Calculated properties

HSE06 hybrid DFT run on Ba2HfZrF12 (space group C222) finished: mean atomic volume = 15.0 Å3/atom
MACE-MPA-0 (machine-learned potential) run on TaVSi6C8 (space group Pm) finished: mean atomic volume = 11.1 Å3/atom
r2SCAN meta-GGA run on SrGa2 (space group P6/mmm, No. 191), +1.5% uniaxial strain along [1-100] finished: mean atomic volume = 25.9 Å3/atom
non-SCC DFTB (tight binding) run on SiO2 (space group P21/c), -1.5% biaxial strain in the (100) plane finished: mean atomic volume = 14.9 Å3/atom [lab value: unstrained SiO2 (P3221): volume 12.56 Å³/atom (298 K, diffraction)]
r2SCAN meta-GGA run on La4As2SbBi (space group P2/m, No. 10), -1.2% uniaxial strain along [100] finished: mean atomic volume = 32.6 Å3/atom
r2SCAN meta-GGA run on W2Au (space group I4/mmm, No. 139) finished: mean atomic volume = 16.3 Å3/atom
r2SCAN meta-GGA run on MgCd3Se2Te2 (space group P3m1, No. 156) finished: mean atomic volume = 31.7 Å3/atom
r2SCAN+SOC run on Pt6CuSb (space group I4/mmm, No. 139) finished: mean atomic volume = 15.5 Å3/atom
PET-OMat-S (machine-learned potential) run on W2Ru5Co (space group Amm2, No. 38) finished: mean atomic volume = 13.9 Å3/atom
HSE06 hybrid DFT run on Ba3ZnAs2O (space group P4/mmm, No. 123), at 2 GPa finished: mean atomic volume = 31.6 Å3/atom
optB88-vdW run on Hf4Si2CN (space group P-3m1, No. 164) finished: mean atomic volume = 15.3 Å3/atom
DFT (PBEsol) run on Pb6CdS7 (space group I4/mmm, No. 139), +1% biaxial strain in the (001) plane finished: mean atomic volume = 25.4 Å3/atom
r2SCAN meta-GGA run on PbIn2SnO6 (space group R-3, No. 148) finished: mean atomic volume = 15.9 Å3/atom
DFT (PBEsol) run on La2MoO6 (space group I-42m, No. 121), at 6 GPa finished: mean atomic volume = 15.4 Å3/atom [lab value: La2MoO6 (I-42m) at ambient pressure: volume 14.85 Å³/atom (diffraction)]
r2SCAN meta-GGA run on ordered HgS0.5Te0.5 (space group I-42d, No. 122) finished: mean atomic volume = 30.5 Å3/atom
PBEsol+D3 run on Al4P2AsSb (space group P3m1, No. 156) finished: mean atomic volume = 23.1 Å3/atom
MACE-MPA-0 (machine-learned potential) run on V2Mn3CoSn2 (space group R3m, No. 160) finished: mean atomic volume = 13.9 Å3/atom
GFN1-xTB (tight binding) run on Ti3Se5 (space group C2/c, No. 15) finished: mean atomic volume = 20.4 Å3/atom
WC run on MnGaGe (space group P4/nmm), +3.6% biaxial strain in the (001) plane finished: mean atomic volume = 15.3 Å3/atom
r2SCAN meta-GGA run on MgK2SiTeSe3 (space group Cm, No. 8) finished: mean atomic volume = 28.6 Å3/atom
DFT (PBEsol) run on Rb2SnPbAsBi (space group P3m1, No. 156), P3m1 order with 50% unlike pairs finished: mean atomic volume = 37.1 Å3/atom
SG4 run on SrLaZn2Si2 (space group P-3m1, No. 164) finished: mean atomic volume = 22.4 Å3/atom
PET-OMAD-S (machine-learned potential) run on Y2WMoSi2C (space group Cm) finished: mean atomic volume = 17.1 Å3/atom
rigid-ion Morse (force field) run on CaSnO3 (space group R-3, No. 148), -3% biaxial strain in the (0001) plane finished: mean atomic volume = 12.9 Å3/atom [lab value: unstrained CaSnO3 (R-3): volume 13.29 Å³/atom (diffraction)]
r2SCAN meta-GGA run on In2PbC (space group P63/mmc, No. 194) finished: mean atomic volume = 21.0 Å3/atom
MACE-MPA-0 (machine-learned potential) run on Ba2LaTaO6 (space group R-3, No. 148), +0.75% uniaxial strain along [1-100] finished: mean atomic volume = 16.6 Å3/atom
DFT (PBEsol) run on MgCu2In2S5 (space group P1, No. 1) finished: mean atomic volume = 21.1 Å3/atom
AM05 run on Ti7Mo (space group P4/mmm, No. 123) finished: mean atomic volume = 16.5 Å3/atom
DFT (PBEsol) run on SrPd2GeP (space group I4mm) finished: mean atomic volume = 18.3 Å3/atom
optPBE-vdW run on K3AsP2 (space group C2/c, No. 15), +0.8% uniaxial strain along [100] finished: mean atomic volume = 33.4 Å3/atom
PET-MAD-S 1.6 (machine-learned potential) run on Pd2CuSn4 (space group R-3m, No. 166), +1% biaxial strain in the (11-20) plane finished: mean atomic volume = 21.0 Å3/atom
PET-MAD-S 1.6 (machine-learned potential) run on TaW4MoN6 (space group P-6m2, No. 187), +1.5% biaxial strain in the (11-20) plane finished: mean atomic volume = 10.4 Å3/atom